Relaxed structures from a DFT study of Pd on B's site in BN (F-43m)

They can include metastable forms and reference structures, such as a clean host or a free molecule. Learned potentials proposed many of the starting structures, and made any amorphous part.

A periodic cell (B63N64Pd, charge +1, atomic moments summing to 1.7 μB), relaxed in r2SCAN with forces of up to 0.69 eV/Å left:
128
Lattice="-7.2194 0 7.2194 0 7.2194 7.2194 -7.2194 7.2194 0" pbc="T T T"
B -3.605 1.826 1.806
B -5.404 3.622 1.808
B -1.841 0.016 1.856
B -7.213 5.381 1.857
N -2.7 2.725 2.706
N -4.504 4.528 2.707
N -6.31 6.334 2.713
N -8.115 8.14 2.715
B -3.603 0.024 3.608
B -5.404 1.824 3.605
B -1.803 1.828 3.619
B -7.207 3.628 3.606
B -3.603 3.627 3.611
B -9.02 5.428 3.622
B -5.403 5.426 3.617
B -7.213 7.236 3.621
N -4.506 2.725 4.512
N -6.307 4.529 4.512
N -2.698 4.529 4.511
N -8.116 6.333 4.513
N -4.504 6.332 4.512
N -9.921 8.14 4.512
N -6.309 8.139 4.512
N -8.116 9.946 4.512
B -3.603 1.823 5.412
B -7.229 1.873 5.357
B -9.022 3.64 5.406
B -5.404 3.631 5.413
B -1.801 3.622 5.412
B -10.809 5.426 5.408
B -7.211 5.433 5.417
B -3.603 5.429 5.411
B -9.018 7.238 5.418
B -5.407 7.235 5.417
B -7.214 9.04 5.417
N -6.315 2.724 6.316
N -8.117 4.531 6.313
N -4.502 4.53 6.315
N -9.92 6.332 6.314
N -6.309 6.334 6.315
N -2.694 6.34 6.319
N -11.733 8.131 6.318
N -8.115 8.139 6.316
N -4.505 8.14 6.314
N -9.922 9.943 6.314
N -6.309 9.943 6.313
N -8.108 11.749 6.315
Pd -7.216 0.016 7.217
B -9.065 1.876 7.198
B -5.375 1.862 7.221
B -10.823 3.626 7.219
B -7.216 3.635 7.219
B -3.603 3.626 7.21
B -9.017 5.433 7.222
B -5.408 5.434 7.218
B -1.83 5.391 7.222
B -10.818 7.235 7.219
B -7.212 7.237 7.22
B -3.606 7.24 7.22
B -9.017 9.039 7.218
B -5.408 9.041 7.22
B -7.211 10.838 7.22
N -8.115 2.728 8.117
N -9.921 4.531 8.121
N -6.31 4.53 8.119
N -11.728 6.336 8.113
N -8.115 6.335 8.119
N -4.503 6.334 8.119
N -9.92 8.139 8.119
N -6.309 8.14 8.119
N -2.697 8.137 8.116
N -8.116 9.942 8.119
N -4.506 9.943 8.121
N -11.706 9.965 8.13
N -9.939 11.727 8.128
N -6.311 11.744 8.117
N -13.379 8.304 8.312
N -8.265 13.388 8.313
B -9.022 3.633 9.026
B -5.407 3.642 9.03
B -10.821 5.428 9.025
B -7.214 5.433 9.021
B -3.614 5.431 9.028
B -9.017 7.234 9.022
B -5.408 7.238 9.021
B -10.81 9.041 9.028
B -7.212 9.039 9.022
B -9.018 10.832 9.03
B -7.213 1.871 9.076
B -12.583 7.237 9.075
N -8.118 4.53 9.923
N -9.921 6.332 9.922
N -6.308 6.333 9.921
N -11.7 8.144 9.95
N -8.116 8.139 9.922
N -4.505 8.141 9.921
N -9.921 9.944 9.921
N -6.307 9.941 9.923
N -13.527 9.97 9.95
N -11.722 11.749 9.921
N -8.117 11.721 9.951
N -9.945 13.55 9.95
B -7.216 3.627 10.826
B -9.02 5.431 10.823
B -5.403 5.424 10.812
B -10.824 7.23 10.827
B -7.213 7.236 10.819
B -12.625 9.046 10.843
B -9.022 9.047 10.812
B -10.821 10.847 10.826
N -8.113 6.337 11.725
N -9.95 8.145 11.697
N -6.314 8.138 11.724
N -11.723 9.943 11.726
N -8.118 9.977 11.692
N -13.524 11.715 11.696
N -9.919 11.749 11.727
N -11.696 13.546 11.695
B -7.195 5.381 12.577
B -5.363 7.22 12.577
B -9.063 7.254 12.579
B -10.834 9.048 12.629
B -12.619 10.832 12.627
N -8.304 8.343 13.335
N -13.337 13.349 13.334
N -9.95 9.977 13.529
N -11.692 11.717 13.528
B -12.579 12.595 14.417

A periodic cell (B63N64Pd, charge +1), relaxed in r2SCAN with forces of up to 0.54 eV/Å left:
128
Lattice="-7.2194 0 7.2194 0 7.2194 7.2194 -7.2194 7.2194 0" pbc="T T T"
B -1.824 0.03 1.819
B -3.615 1.826 1.82
B -5.402 3.61 1.822
B -7.199 5.398 1.819
N -2.703 2.726 2.716
N -4.503 4.527 2.716
N -6.311 6.335 2.694
N -8.113 8.138 2.695
B -3.594 0.019 3.603
B -5.409 1.82 3.631
B -1.799 1.822 3.611
B -7.211 3.638 3.601
B -3.603 3.627 3.619
B -9.013 5.434 3.605
B -5.406 5.431 3.611
B -7.212 7.236 3.606
N -4.507 2.722 4.521
N -6.311 4.535 4.508
N -2.698 4.531 4.521
N -8.114 6.335 4.504
N -4.509 6.336 4.509
N -9.916 8.136 4.509
N -6.311 8.138 4.504
N -8.113 9.938 4.508
B -3.595 1.819 5.413
B -7.263 1.91 5.389
B -5.409 3.638 5.412
B -1.797 3.615 5.412
B -9.035 3.654 5.409
B -10.797 5.413 5.412
B -7.213 5.437 5.414
B -3.61 5.434 5.412
B -12.548 7.186 5.389
B -9.013 7.236 5.415
B -5.412 7.237 5.415
B -7.212 9.035 5.415
N -6.32 2.74 6.318
N -8.119 4.537 6.314
N -4.506 4.533 6.315
N -9.914 6.33 6.315
N -6.312 6.337 6.316
N -2.708 6.347 6.321
N -11.718 8.126 6.32
N -8.113 8.137 6.317
N -4.511 8.144 6.315
N -9.918 9.939 6.314
N -6.306 9.936 6.315
N -8.104 11.732 6.318
B -9.106 1.919 7.221
B -5.379 1.857 7.211
B -10.822 3.628 7.228
B -7.223 3.645 7.227
B -3.603 3.626 7.206
B -12.537 5.333 7.224
B -9.017 5.434 7.228
B -5.411 5.438 7.22
B -1.826 5.396 7.211
B -10.809 7.227 7.227
B -7.213 7.237 7.224
B -3.616 7.247 7.227
B -9.014 9.035 7.221
B -5.408 9.039 7.228
B -7.203 10.827 7.228
N -8.131 2.751 8.127
N -9.918 4.534 8.134
N -6.313 4.537 8.123
N -11.707 6.321 8.124
N -8.114 6.336 8.127
N -4.51 6.338 8.124
N -9.915 8.135 8.124
N -6.311 8.137 8.127
N -2.717 8.153 8.124
N -8.113 9.936 8.124
N -4.506 9.94 8.133
N -11.711 9.96 8.119
N -9.933 11.732 8.118
N -6.295 11.721 8.128
N -13.425 8.26 8.229
N -8.218 13.433 8.228
B -7.225 1.857 9.039
B -9.023 3.643 9.041
B -5.409 3.637 9.021
B -10.811 5.428 9.04
B -7.216 5.437 9.033
B -3.61 5.433 9.019
B -12.6 7.224 9.038
B -9.014 7.233 9.033
B -5.412 7.24 9.033
B -10.814 9.04 9.02
B -7.21 9.036 9.033
B -9.016 10.836 9.021
N -8.116 4.539 9.941
N -9.914 6.334 9.941
N -6.311 6.335 9.935
N -11.717 8.14 9.926
N -8.114 8.138 9.935
N -4.512 8.139 9.941
N -9.921 9.944 9.915
N -6.309 9.934 9.941
N -13.53 9.954 9.926
N -11.722 11.747 9.915
N -8.113 11.739 9.925
N -9.928 13.552 9.925
B -7.214 3.617 10.821
B -5.399 5.42 10.812
B -10.832 7.235 10.822
B -7.213 7.237 10.846
B -12.631 9.039 10.825
B -9.025 9.052 10.813
B -10.821 10.846 10.819
B -9.016 5.434 10.85
N -9.961 8.157 11.698
N -11.729 9.939 11.713
N -8.129 9.989 11.694
N -13.513 11.703 11.695
N -9.915 11.755 11.713
N -11.684 13.534 11.698
N -8.097 6.352 11.773
N -6.328 8.121 11.773
B -9.097 7.287 12.609
B -10.847 9.06 12.631
B -12.608 10.819 12.629
B -14.382 12.563 12.607
N -8.386 8.43 13.406
N -13.255 13.259 13.406
N -9.978 10.005 13.534
N -11.667 11.689 13.533
Pd -7.215 7.24 14.184

A periodic cell (B139N140Pd, charge -1, atomic moments summing to 1.7 μB), relaxed in r2SCAN with forces of up to 0.15 eV/Å left:
280
Lattice="0 -10.829 -7.2194 10.829 7.2194 0 7.2194 0 10.829" pbc="T T T"
N 2.749 -8.083 -6.312
N 1.083 -9.748 -6.133
N 9.748 -4.692 -6.134
B 3.624 -9.019 -5.404
B 1.815 -7.206 -5.409
B 5.416 -7.222 -5.412
B 7.207 -5.423 -5.405
B 8.993 -3.633 -5.389
B 10.852 -1.771 -5.389
N 2.748 -9.923 -4.471
N 0.907 -8.079 -4.475
N 4.521 -8.12 -4.505
N 2.716 -6.311 -4.512
N 6.312 -6.324 -4.506
N 4.519 -4.514 -4.518
N 8.083 -4.518 -4.474
N 6.318 -2.706 -4.515
N 9.927 -2.707 -4.512
B 1.812 -9.013 -3.6
B 3.613 -7.218 -3.609
B 7.218 -7.225 -3.603
B 1.811 -5.416 -3.614
B 5.415 -5.416 -3.609
B 9.015 -5.425 -3.596
B 3.62 -3.616 -3.618
B 7.208 -3.612 -3.599
B 10.826 -3.609 -3.617
B 9.026 -1.805 -3.615
B 10.832 0.018 -3.598
N 2.709 -8.113 -2.703
N 6.318 -8.125 -2.703
N 4.515 -6.318 -2.71
N 8.118 -6.324 -2.698
N 2.72 -4.524 -2.717
N 6.312 -4.512 -2.703
N 9.923 -4.514 -2.705
N 4.529 -2.717 -2.718
N 8.12 -2.705 -2.706
N 11.727 -2.703 -2.711
N 6.321 -0.904 -2.711
N 9.924 -0.897 -2.706
N 8.121 0.902 -2.709
N 11.732 0.915 -2.7
B 3.607 -9.019 -1.807
B 5.415 -7.216 -1.809
B 3.616 -5.419 -1.809
B 7.218 -5.412 -1.807
B 10.826 -5.416 -1.805
B 1.826 -3.63 -1.816
B 5.42 -3.616 -1.805
B 9.023 -3.609 -1.807
B 12.626 -3.607 -1.813
B 3.634 -1.826 -1.816
B 7.221 -1.805 -1.807
B 10.825 -1.801 -1.81
B 5.417 -0.004 -1.808
B 9.023 0.001 -1.806
B 12.632 0.008 -1.805
B 7.22 1.804 -1.805
B 10.83 1.812 -1.803
N 1.153 -1.155 -1.096
N 4.504 -8.111 -0.913
N 8.122 -8.125 -0.899
N 2.705 -6.311 -0.905
N 6.32 -6.308 -0.915
N 9.925 -6.32 -0.9
N 4.53 -4.529 -0.904
N 8.123 -4.511 -0.903
N 11.728 -4.512 -0.905
N 2.776 -2.774 -0.908
N 6.321 -2.709 -0.903
N 9.926 -2.705 -0.904
N 13.519 -2.703 -0.918
N 4.52 -0.909 -0.906
N 8.121 -0.902 -0.902
N 11.725 -0.896 -0.907
N 6.317 0.899 -0.903
N 9.923 0.905 -0.903
N 8.118 2.704 -0.903
N 11.735 2.707 -0.904
N 9.932 4.505 -0.899
B 5.4 -9.009 -0.017
B 3.602 -7.21 -0.005
B 7.215 -7.203 -0.017
B 5.421 -5.416 -0.005
B 9.024 -5.415 0.001
B 12.631 -5.413 0
B 3.637 -3.635 -0.005
B 7.222 -3.61 -0.001
B 10.828 -3.609 -0.003
B 14.417 -3.602 -0.021
B 1.861 -1.861 -0.029
B 5.417 -1.809 0
B 9.024 -1.804 -0.002
B 12.624 -1.798 -0.009
B 3.611 -0.008 0.002
B 7.218 -0.001 0
B 10.824 0.004 -0.003
B 5.41 1.798 0.001
B 9.021 1.805 0.001
B 12.633 1.81 -0.001
B 7.204 3.594 0.003
B 10.831 3.611 0.003
B 8.991 5.381 0.029
N 15.285 -2.694 0.849
N 6.305 -8.068 0.852
N 4.502 -6.302 0.894
N 8.123 -6.313 0.899
N 11.73 -6.318 0.902
N 2.708 -4.513 0.903
N 6.32 -4.512 0.901
N 9.927 -4.51 0.901
N 13.53 -4.51 0.897
N 4.522 -2.714 0.905
N 8.123 -2.707 0.902
N 11.727 -2.703 0.898
N 2.722 -0.908 0.903
N 6.319 -0.904 0.903
N 9.924 -0.901 0.901
N 13.518 -0.889 0.891
N 4.515 0.899 0.906
N 8.119 0.9 0.904
N 11.723 0.908 0.899
N 6.307 2.695 0.904
N 9.92 2.704 0.906
N 8.081 4.471 0.909
N 11.732 4.5 0.902
B 7.168 -8.977 1.774
B 5.394 -7.196 1.794
B 9.02 -7.223 1.808
B 7.219 -5.415 1.803
B 10.829 -5.414 1.803
B 5.417 -3.61 1.806
B 9.025 -3.61 1.804
B 12.633 -3.606 1.8
B 16.195 -3.558 1.772
B 3.612 -1.804 1.804
B 7.22 -1.806 1.805
B 10.828 -1.803 1.802
B 14.415 -1.781 1.791
B 1.837 0.023 1.833
B 5.414 -0.004 1.808
B 9.023 0 1.806
B 12.622 0.012 1.8
B 7.214 1.798 1.809
B 10.823 1.808 1.806
B 14.429 1.814 1.803
B 9.013 3.595 1.817
B 12.628 3.611 1.803
B 10.804 5.383 1.833
N 6.063 -9.673 2.509
N 8.116 -8.115 2.71
N 6.312 -6.31 2.703
N 9.931 -6.315 2.704
N 4.509 -4.508 2.706
N 8.124 -4.513 2.706
N 11.734 -4.51 2.703
N 15.333 -4.504 2.709
N 6.321 -2.708 2.709
N 9.928 -2.707 2.705
N 13.53 -2.7 2.699
N 4.518 -0.906 2.713
N 8.123 -0.904 2.708
N 11.727 -0.898 2.704
N 15.271 -0.831 2.7
N 6.317 0.897 2.712
N 9.923 0.901 2.709
N 13.512 0.925 2.706
N 8.115 2.695 2.715
N 11.723 2.709 2.712
N 9.919 4.471 2.748
N 13.535 4.513 2.707
N 11.728 6.319 2.71
B 9.059 -8.992 3.639
B 7.215 -7.22 3.608
B 10.846 -7.206 3.612
B 5.411 -5.411 3.608
B 9.028 -5.417 3.606
B 12.641 -5.411 3.608
B 7.221 -3.611 3.609
B 10.833 -3.61 3.604
B 14.44 -3.602 3.608
B 5.417 -1.806 3.612
B 9.026 -1.807 3.609
B 12.634 -1.8 3.604
B 16.187 -1.746 3.577
B 3.625 0.002 3.626
B 7.219 -0.004 3.614
B 10.827 0.001 3.61
B 14.41 0.032 3.602
B 5.418 1.803 3.616
B 9.021 1.797 3.618
B 12.622 1.816 3.609
B 10.821 3.596 3.627
B 14.435 3.613 3.609
B 12.63 5.418 3.607
N 8.125 -6.316 4.508
N 11.745 -6.308 4.511
N 6.317 -4.512 4.51
N 9.933 -4.514 4.505
N 13.537 -4.511 4.512
N 4.512 -2.707 4.512
N 8.125 -2.71 4.51
N 11.736 -2.708 4.504
N 15.329 -2.702 4.508
N 6.32 -0.905 4.516
N 9.929 -0.905 4.51
N 13.531 -0.894 4.506
N 17.141 -0.887 4.509
N 4.522 0.903 4.524
N 8.121 0.896 4.517
N 11.728 0.904 4.513
N 15.334 0.915 4.513
N 9.924 2.694 4.526
N 13.532 2.712 4.514
N 11.73 4.511 4.518
N 13.537 6.316 4.515
B 7.221 -5.42 5.408
B 10.837 -5.413 5.411
B 5.415 -3.607 5.413
B 9.03 -3.617 5.406
B 12.64 -3.609 5.41
B 7.222 -1.808 5.416
B 10.838 -1.809 5.405
B 14.439 -1.804 5.406
B 5.419 0 5.423
B 9.026 -0.005 5.419
B 12.638 0 5.408
B 16.244 0.005 5.41
B 7.22 1.801 5.421
B 10.826 1.798 5.422
B 14.439 1.811 5.415
B 9.022 3.601 5.422
B 12.632 3.612 5.418
B 14.439 5.416 5.415
N 8.126 -4.526 6.301
N 6.318 -2.71 6.314
N 9.939 -2.718 6.301
N 8.127 -0.909 6.315
N 11.746 -0.905 6.301
N 15.341 -0.9 6.313
N 6.317 0.904 6.32
N 9.929 0.896 6.319
N 13.537 0.905 6.315
N 17.144 0.909 6.318
N 11.731 2.706 6.32
N 15.341 2.713 6.319
N 13.536 4.514 6.32
N 15.339 6.317 6.316
B 7.227 -3.629 7.199
B 9.041 -1.822 7.2
B 12.643 -1.808 7.211
B 7.221 -0.002 7.229
B 10.851 -0.01 7.202
B 14.441 0 7.215
B 9.019 1.794 7.23
B 12.636 1.805 7.221
B 16.243 1.807 7.219
B 10.827 3.605 7.223
B 14.441 3.614 7.222
B 16.25 5.421 7.226
N 8.136 -2.761 8.07
N 6.324 -0.896 8.125
N 9.982 -0.918 8.071
N 8.116 0.892 8.128
N 11.738 0.901 8.119
N 9.925 2.702 8.126
N 13.539 2.709 8.122
N 17.145 2.706 8.118
N 15.344 4.516 8.125
B 7.27 -1.853 8.993
B 9.073 -0.053 8.994
B 10.829 1.797 9.028
B 12.634 3.609 9.024
B 16.249 3.612 9.027
B 14.441 5.421 9.026
N 9.935 0.893 9.931
N 11.735 2.707 9.925
N 13.535 4.511 9.925
Pd 7.216 0.001 10.738

A periodic cell (B139N140Pd, charge +1, atomic moments summing to 1.7 μB), relaxed in r2SCAN:
280
Lattice="0 -10.829 -7.2194 10.829 7.2194 0 7.2194 0 10.829" pbc="T T T"
N 2.732 -8.097 -6.308
N 1.045 -9.763 -6.122
N 9.776 -4.68 -6.111
B 3.627 -9.021 -5.404
B 1.81 -7.2 -5.405
B 5.415 -7.221 -5.413
B 7.202 -5.421 -5.402
B 8.979 -3.612 -5.354
B 10.825 -1.749 -5.354
N 2.737 -9.922 -4.477
N 0.905 -8.084 -4.474
N 4.517 -8.121 -4.507
N 2.713 -6.312 -4.511
N 6.313 -6.321 -4.507
N 4.517 -4.512 -4.515
N 8.09 -4.518 -4.475
N 6.319 -2.705 -4.513
N 9.923 -2.704 -4.497
B 1.81 -9.014 -3.587
B 3.612 -7.218 -3.608
B 7.218 -7.224 -3.604
B 1.807 -5.415 -3.612
B 5.413 -5.414 -3.607
B 9.016 -5.425 -3.585
B 3.617 -3.613 -3.616
B 7.203 -3.605 -3.59
B 10.826 -3.61 -3.594
B 9.016 -1.796 -3.596
B 10.823 0.022 -3.588
N 2.708 -8.116 -2.7
N 6.318 -8.123 -2.705
N 4.513 -6.317 -2.709
N 8.119 -6.322 -2.697
N 2.715 -4.52 -2.714
N 6.312 -4.511 -2.701
N 9.925 -4.514 -2.7
N 4.523 -2.712 -2.714
N 8.118 -2.704 -2.7
N 11.729 -2.704 -2.704
N 6.317 -0.901 -2.706
N 9.923 -0.896 -2.7
N 8.119 0.903 -2.705
N 11.731 0.913 -2.698
B 3.608 -9.022 -1.804
B 5.415 -7.216 -1.809
B 3.614 -5.418 -1.806
B 7.218 -5.41 -1.803
B 10.829 -5.417 -1.797
B 1.818 -3.633 -1.817
B 5.417 -3.611 -1.801
B 9.022 -3.607 -1.798
B 12.629 -3.611 -1.803
B 3.633 -1.818 -1.816
B 7.218 -1.801 -1.799
B 10.824 -1.801 -1.799
B 5.417 0 -1.805
B 9.02 0.003 -1.799
B 12.631 0.006 -1.799
B 7.217 1.803 -1.804
B 10.826 1.808 -1.8
N 1.099 -1.114 -1.105
N 4.506 -8.114 -0.91
N 8.124 -8.122 -0.903
N 2.705 -6.313 -0.902
N 6.318 -6.308 -0.912
N 9.927 -6.319 -0.899
N 4.521 -4.52 -0.903
N 8.122 -4.51 -0.9
N 11.731 -4.513 -0.9
N 2.75 -2.751 -0.91
N 6.317 -2.706 -0.9
N 9.926 -2.705 -0.9
N 13.525 -2.705 -0.911
N 4.513 -0.905 -0.903
N 8.12 -0.9 -0.898
N 11.727 -0.899 -0.902
N 6.315 0.901 -0.901
N 9.924 0.905 -0.899
N 8.119 2.705 -0.901
N 11.733 2.708 -0.901
N 9.932 4.511 -0.899
B 5.405 -9.01 -0.023
B 3.604 -7.212 -0.002
B 7.221 -7.199 -0.02
B 5.419 -5.412 -0.003
B 9.027 -5.411 0.002
B 12.633 -5.416 0.002
B 3.629 -3.628 0.001
B 7.22 -3.608 0.003
B 10.828 -3.609 0.002
B 14.42 -3.609 -0.019
B 1.857 -1.864 -0.018
B 5.417 -1.807 0.003
B 9.023 -1.803 0.003
B 12.626 -1.802 -0.003
B 3.614 -0.005 0.002
B 7.218 -0.001 0.003
B 10.825 0.002 0.003
B 5.413 1.8 0
B 9.021 1.802 0.003
B 12.633 1.805 0.003
B 7.205 3.593 -0.001
B 10.831 3.601 0.004
B 8.985 5.368 0.012
N 6.31 -8.076 0.858
N 4.506 -6.306 0.897
N 8.124 -6.313 0.9
N 11.732 -6.318 0.904
N 2.708 -4.512 0.905
N 6.318 -4.511 0.904
N 9.928 -4.511 0.903
N 13.535 -4.512 0.901
N 4.515 -2.71 0.905
N 8.122 -2.707 0.904
N 11.73 -2.706 0.902
N 15.303 -2.697 0.862
N 2.705 -0.903 0.901
N 6.316 -0.903 0.905
N 9.925 -0.901 0.904
N 13.525 -0.894 0.896
N 4.51 0.9 0.906
N 8.12 0.901 0.905
N 11.727 0.906 0.903
N 6.311 2.699 0.905
N 9.924 2.706 0.907
N 8.096 4.484 0.915
N 11.731 4.507 0.904
B 7.204 -8.963 1.742
B 16.195 -3.588 1.747
B 5.402 -7.194 1.793
B 9.029 -7.213 1.8
B 7.221 -5.41 1.803
B 10.831 -5.412 1.803
B 5.417 -3.61 1.808
B 9.025 -3.609 1.805
B 12.632 -3.608 1.803
B 3.615 -1.811 1.811
B 7.22 -1.806 1.807
B 10.828 -1.804 1.805
B 14.416 -1.789 1.793
B 5.416 -0.004 1.809
B 9.023 -0.002 1.807
B 12.626 0.007 1.805
B 7.217 1.797 1.809
B 10.827 1.802 1.81
B 14.434 1.81 1.807
B 9.017 3.587 1.821
B 12.637 3.603 1.812
B 1.847 0 1.863
B 10.828 5.358 1.87
N 6.128 -9.713 2.507
N 8.117 -8.119 2.708
N 6.314 -6.313 2.705
N 9.93 -6.316 2.706
N 4.511 -4.51 2.708
N 8.123 -4.513 2.707
N 11.734 -4.512 2.705
N 15.348 -4.504 2.712
N 6.318 -2.708 2.709
N 9.927 -2.708 2.707
N 13.537 -2.704 2.704
N 4.513 -0.906 2.712
N 8.121 -0.903 2.709
N 11.731 -0.901 2.707
N 15.299 -0.857 2.699
N 6.315 0.899 2.71
N 9.925 0.901 2.71
N 13.524 0.915 2.708
N 8.117 2.698 2.715
N 11.729 2.707 2.713
N 13.536 4.511 2.711
N 11.732 6.314 2.723
N 9.922 4.473 2.75
B 9.063 -8.98 3.617
B 7.216 -7.21 3.609
B 10.844 -7.205 3.606
B 5.411 -5.41 3.61
B 9.027 -5.413 3.606
B 12.637 -5.412 3.608
B 7.22 -3.61 3.609
B 10.831 -3.609 3.606
B 14.436 -3.605 3.61
B 5.417 -1.809 3.612
B 9.025 -1.806 3.608
B 12.633 -1.801 3.607
B 16.191 -1.744 3.591
B 3.626 -0.005 3.63
B 7.22 -0.004 3.612
B 10.829 0 3.611
B 14.418 0.024 3.608
B 5.419 1.802 3.615
B 9.024 1.796 3.617
B 12.63 1.809 3.613
B 10.831 3.588 3.635
B 14.439 3.608 3.614
B 12.639 5.407 3.625
N 8.123 -6.318 4.51
N 11.739 -6.312 4.512
N 6.316 -4.513 4.511
N 9.93 -4.514 4.508
N 13.54 -4.512 4.513
N 4.511 -2.709 4.513
N 8.123 -2.71 4.51
N 11.736 -2.708 4.507
N 15.344 -2.707 4.509
N 6.318 -0.905 4.514
N 9.929 -0.904 4.511
N 13.537 -0.898 4.509
N 17.144 -0.894 4.512
N 4.519 0.902 4.521
N 8.122 0.898 4.516
N 11.732 0.902 4.513
N 15.337 0.909 4.514
N 9.927 2.696 4.525
N 13.535 2.709 4.516
N 11.733 4.508 4.522
N 13.538 6.314 4.519
B 7.217 -5.416 5.41
B 10.834 -5.411 5.412
B 5.413 -3.611 5.412
B 9.027 -3.615 5.405
B 12.636 -3.607 5.412
B 7.221 -1.81 5.411
B 10.836 -1.806 5.406
B 14.435 -1.798 5.416
B 5.418 -0.003 5.417
B 9.028 -0.004 5.412
B 12.638 0.002 5.411
B 16.236 0.011 5.419
B 7.222 1.803 5.414
B 10.832 1.799 5.42
B 14.437 1.809 5.417
B 9.026 3.605 5.421
B 12.636 3.608 5.422
B 14.439 5.41 5.418
N 8.123 -4.524 6.304
N 6.316 -2.712 6.313
N 9.935 -2.715 6.304
N 8.125 -0.908 6.314
N 11.743 -0.904 6.306
N 15.34 -0.9 6.319
N 6.317 0.903 6.317
N 9.931 0.899 6.317
N 13.537 0.904 6.318
N 17.142 0.907 6.32
N 11.733 2.705 6.321
N 15.34 2.709 6.319
N 13.537 4.511 6.322
N 15.339 6.315 6.316
B 7.22 -3.632 7.197
B 9.038 -1.82 7.193
B 12.64 -1.803 7.215
B 7.222 -0.002 7.21
B 10.851 -0.003 7.2
B 14.437 0.003 7.222
B 9.03 1.805 7.214
B 12.637 1.806 7.221
B 16.239 1.806 7.221
B 10.831 3.609 7.221
B 14.438 3.609 7.221
B 16.241 5.41 7.212
N 8.131 -2.753 8.076
N 6.321 -0.901 8.117
N 9.969 -0.914 8.08
N 8.12 0.899 8.117
N 11.734 0.902 8.121
N 9.927 2.705 8.123
N 13.537 2.708 8.124
N 17.143 2.706 8.121
N 15.343 4.513 8.124
B 7.238 -1.866 8.962
B 9.076 -0.023 8.965
B 10.834 1.806 9.021
B 12.635 3.609 9.022
B 16.24 3.604 9.022
B 14.437 5.412 9.021
N 9.922 0.894 9.931
N 11.732 2.707 9.927
N 13.538 4.511 9.927
Pd 7.216 -0.004 10.807
